First-principles data

Calculations on α-Zn2SiO4 with LAK yield a volume of 13 Å³/atom. Experimentally, it has a volume of 12.42 Å³/atom (diffraction).

With RPBE, we obtain for Pd2ZrSn in Fm-3m a volume of 19 Å³/atom.

With B3LYP, we obtain for LaOBr in P4/nmm (remark: it relaxed far from the starting structure) a volume of 34 Å³/atom. In the lab, it shows a volume of 21.31 Å³/atom (diffraction).

Calculations on V5Ge3 in I4/mcm with BEEF-vdW yield a volume of 14 Å³/atom. When V5Ge3 (P63/mcm) is measured, the volume is 14.23 Å³/atom (diffraction).

Calculations on Eu3Sb4S9 in Pnma with PBE yield a volume of 25 Å³/atom. As measured, it has a volume of 24.77 Å³/atom (diffraction).

Calculations on RbAuI3 in C2/m with rev-vdW-DF2 yield a volume of 40 Å³/atom. In experiments on it, the volume is 40.85 Å³/atom (295 K, diffraction).

With AM05, we obtain for monoclinic Cu2GeS3 in Cc a volume of 18 Å³/atom.

Calculations on CsInCl3 in I4/m with optB86b-vdW yield a volume of 32 Å³/atom.

Calculations on K2EuGeSe5 in P2_1/c with vdW-DF3-opt2 yield a volume of 28 Å³/atom. When K2EuGeSe5 (P21/c) is measured, the volume is 29.22 Å³/atom (167 K, diffraction).

Calculations on cotunnite-type SnCl2 with HSE06 yield a volume of 30 Å³/atom. In experiments on it, the volume is 26.49 Å³/atom (diffraction).

With r²SCAN+D4, we obtain for tetragonal CeC2 in I4/mmm a volume of 15 Å³/atom. Measurements on it find a volume of 16.21 Å³/atom (diffraction).

With optB88-vdW, we obtain for η-AuSn4 in Ccce a volume of 26 Å³/atom. Experimentally, AuSn4 (Aea2) has a volume of 24.84 Å³/atom (diffraction).

With HSE06+D3, we obtain for Dy-211 (BaDy2CuO5) a volume of 13 Å³/atom. Measurements on it find a volume of 13.73 Å³/atom (diffraction).

Calculations on hexagonal MnPtGa with PBE yield a volume of 15 Å³/atom. When it is measured, the volume is 15.08 Å³/atom (diffraction).

With LDA, we obtain for CoP3 skutterudite a volume of 14 Å³/atom. As measured, it has a volume of 14.33 Å³/atom (diffraction).

Calculations on hexagonal close-packed Zn with r²SCAN+rVV10 yield a volume of 14 Å³/atom. Experimentally, Zn (P63/mmc) has a volume of 15.21 Å³/atom (diffraction).

With LDA, we obtain for cassiterite (SnO2) a volume of 12 Å³/atom. In the lab, it shows a volume of 11.92 Å³/atom (diffraction).

Calculations on Ba2YGaTe5 in Cmc2_1 with HSE06 yield a volume of 36 Å³/atom. When it is measured, the volume is 34.73 Å³/atom (153 K, diffraction).

With PET-MAD (a learned potential that was trained on r²SCAN), at its own relaxed structure and not DFT's, we obtain for TiCl4 in P2_1/c a volume of 32 Å³/atom. In the lab, it shows a volume of 29.62 Å³/atom (150 K, diffraction).

Calculations on Zn2P2S6 in C2/m with BLYP (remark: it relaxed far from the starting structure) yield a volume of 41 Å³/atom.

Calculations on SrB6 in Pm-3m with RPBE yield a volume of 11 Å³/atom.

With PET-OMATPES (a learned potential that was trained on r²SCAN), at its own relaxed structure and not DFT's, we obtain for GdSi in Pnma a volume of 22 Å³/atom. Experimentally, it has a volume of 22.12 Å³/atom (diffraction).

With r2SCAN, we obtain for hemimorphite (Zn4Si2O7(OH)2·H2O) a volume of 12 Å³/atom. As measured, it has a volume of 11.48 Å³/atom (diffraction).

With PBE, we obtain for fcc Cs a volume of 117 Å³/atom. In the lab, Cs (Im-3m) shows a volume of 111.66 Å³/atom (78 K, diffraction).